r2SCAN predicts that tetragonal MgVGe in P4/nmm, #129 has an interband ε_2 at 0.5 eV of 20, an interband ε_2 at 0.75 eV of 26, an interband ε_2 at 1 eV of 23, an interband ε_2 at 1.25 eV of 23, an interband ε_2 at 1.5 eV of 21 and an interband ε_2 at 2 eV of 18.
r2SCAN predicts that trigonal Ti₇Ga₂ in P-3m1, #164 has a CIE L* of 78, an a* value of -2, a CIE b* of 1 and a CIELAB chroma of 2.
r2SCAN predicts that orthorhombic Sc₂RuCuGa₄ in Amm2, #38 has a N(E_F) of 0.52 per eV per atom.
HSE06 predicts that tetragonal Rb₂Ca₂AsP in P4mm, #99 has a calculated band-gap energy of 2.23 eV.
r2SCAN predicts that Nb5Rh4Pd in P4/mmm has a shortest Nb–Rh distance of 2.77 Å and a Pd–Pd nearest-neighbor distance of 2.84 Å.
r2SCAN predicts that tetragonal BaPd₆As₂ in P4/mmm, #123 has a R at λ = 450 nm of 55 %, a R at λ = 550 nm of 62 %, a R at λ = 633 nm of 60 % and a R at λ = 650 nm of 60 %.
r²SCAN+rVV10 predicts that NbICl3 in Immm has an electron effective mass m_n* (density of states) of 3.8 m_0, an electron effective density of states (Nc) at 300 K of 1.9e+20 cm⁻³, a gap to the next-higher conduction band of 0.18 eV, a hole effective mass of 11 m_0, an effective hole mass for density of states calculations of 15 m_0 and an effective valence band density of states (300 K) of 1.5e+21 cm⁻³.
r2SCAN predicts that hexagonal ScNi₂Al₃ in P6/mmm, #191 has a shortest Ni–Al distance of 2.43 Å, a shortest Sc–Ni distance of 2.70 Å and a shortest Sc–Al distance of 3.06 Å.
r²SCAN+rVV10 predicts that hexagonal K₄Au₆S₅ in P-62c, #190 has a formation energy per atom of -0.70 eV atom⁻¹.
r2SCAN predicts that orthorhombic Hf₂ZrCo₃ in Cmmm, #65 has a Drude plasma frequency of 4.46 eV, an RMS Fermi velocity of 5.38 ×10⁵ m/s, a resistivity–mean free path product (ρλ) of 13.9 ×10⁻¹⁶ Ω m², a minimum unscreened plasma frequency of 4.19 eV, a max. plasma freq. of 4.67 eV and a resistivity scaling figure of merit ρλ for the best axis of 13.0 ×10⁻¹⁶ Ω m².
r2SCAN gives orthorhombic Ba₃Rh₃In in Cmcm, #63 a mean imaginary dielectric constant ε₂ due to interband transitions at wavelengths of 800 to 2500 nm of 24.
r2SCAN predicts that tetragonal Ba₄La₂Cu₂O₉ in P-4n2, #118 has a mass per unit volume of 6.44 g cm⁻³.
r2SCAN predicts that C11H11Cl2N3O3 in P-1 has a bandgap (r2SCAN, SOC not included) of 2.79 eV.
r2SCAN predicts that tetragonal Pd₅CdAs in P4/mmm, #123 has a bulk resistivity times mean free path along the axis where the product is largest of 17.7 ×10⁻¹⁶ Ω m².
r²SCAN shifted to the HSE06 gap predicts that trigonal AlP₃O₉ in P-3c1, #165 has an index of refraction at 589 nm for light polarized perpendicular to the c-axis of 1.55 and a refractive index n in the crystallographic c direction at λ = 589 nm of 1.58. Experimentally, AlP3O9 (amorphous) has a refractive index of 1.531 (at 546.06 nm, melt-quenched glass). Experimentally, AlP3O9 (I-43d) has a refractive index of 1.545 (powder, at 589 nm, grain immersion).
r2SCAN predicts that monoclinic NiRuP₄ in P2/m, #10 has a net spin moment of 0.05 Bohr magnetons per atom.
r2SCAN gives monoclinic NiIrCu₂ in C2/m, #12 a number of electrons in occupied 3d states per Ni atom of 8.9, an occupied Ni 3d band center relative to the Fermi level of -1.66 eV, a number of electrons in occupied 5d states per Ir atom of 8.1, an occupied Ir 5d band center relative to the Fermi level of -3.35 eV, a number of electrons in occupied 3d states per Cu atom of 9.7 and an occupied Cu 3d band center relative to the Fermi level of -2.79 eV.
r2SCAN predicts that tetragonal Ru₂GaP in P4/mmm, #123 has a shortest Ru–P distance of 2.50 Å and a shortest Ru–Ga distance of 2.62 Å.
r2SCAN predicts that Ba2MgAu3Ga4 in P-4m2 has an interband ε_2 at 0.5 eV of 64, an interband ε_2 at 0.75 eV of 32, an interband ε_2 at 1 eV of 24, an interband ε_2 at 1.25 eV of 21, an interband ε_2 at 1.5 eV of 21 and an interband ε_2 at 2 eV of 16.
r2SCAN gives Ba3CdPtO6 in R-3c a V_zz(O) of 10.6 ×10²¹ V/m², an asymmetry parameter of the electric field gradient at O of 0.47, an O quadrupolar coupling constant C_Q (absolute value) of 6.55 MHz and a highest pure quadrupole resonance frequency of oxygen of 1.89 MHz.
r2SCAN gives rhombohedral SrNiZn₂ in R-3m, #166 an average volume per atom of 20.7 Å³ per atom.
r²SCAN+U predicts that triclinic Fe₃Cr₂Ti(PO₄)₆ in P1, #1 has a B_0 of 139 GPa.
r2SCAN predicts that orthorhombic Ca₂Pd₂Ga in Immm, #71 has a mean Bader atomic volume of calcium of 14.6 Å3, a mean Bader atomic volume of palladium of 27.7 Å3 and a mean Bader atomic volume of gallium of 22.9 Å3.
r2SCAN gives orthorhombic Ba₂Cu₅Al₅ in Amm2, #38 a calculated band-gap energy of 0.00 eV.